First-principles data

At the r2SCAN meta-GGA level, GeSi2 [P-3m1, no. 164] shows a cell volume per atom of 20.9 Å³/atom.
At the PET-MAD-S 1.6 (machine-learned potential) level, AlMo2Ti [Ama2, no. 40] shows a cell volume per atom of 15.4 Å³/atom.
According to GGA-PBEsol, TiSi [P4/mmm, no. 123] has a cell volume per atom of 14.9 Å³/atom.
According to r2SCAN meta-GGA, AgPd [Pm-3m, no. 221] has a cell volume per atom of 16.2 Å³/atom.
At the MS1 level, ZrHfBa2O6 [Fm-3m, no. 225] shows a cell volume per atom of 14.7 Å³/atom.
At the GFN1-xTB (tight binding) level, 1T-NbSe2 [P-3m1] (+0.75% uniaxial strain along [1-100]) shows a cell volume per atom of 17.3 Å³/atom. Measurements on unstrained NbSe2 (P-6m2) find a volume of 21.56 Å³/atom (diffraction).
According to GGA-PBEsol, Zr3In3Al2 [P-62m] has a cell volume per atom of 20.5 Å³/atom.
According to r2SCAN meta-GGA, SrAu2ZnGa [I-4m2] has a cell volume per atom of 21.5 Å³/atom.
At the GGA-PBEsol level, NiAs-type AlP [P63/mmc] (at 2 GPa) shows a cell volume per atom of 15.6 Å³/atom.
At the GGA-PBEsol level, Sn2Pb3MgS6 [P3m1, no. 156] shows a cell volume per atom of 23.7 Å³/atom.
At the BEEF-vdW level, CuLuGe [P63/mmc, no. 194] shows a cell volume per atom of 18.5 Å³/atom.
According to MS1, NbSrNO2 [P4mm, no. 99] has a cell volume per atom of 14.4 Å³/atom.
According to r2SCAN meta-GGA, RhMo2Nb2Ta [I4mm, no. 107] has a cell volume per atom of 16.5 Å³/atom.
At the DFT-LDA level, CoNiCu [I4mm] shows a cell volume per atom of 10.3 Å³/atom.
According to GGA-PBEsol, Ti4RhAu3 [I4/mmm] has a cell volume per atom of 15.6 Å³/atom.
At the HSE06 hybrid DFT level, SnHgCu2Se2Te2 [Fmm2, no. 42] (+1% uniaxial strain along [010]) shows a cell volume per atom of 27.8 Å³/atom.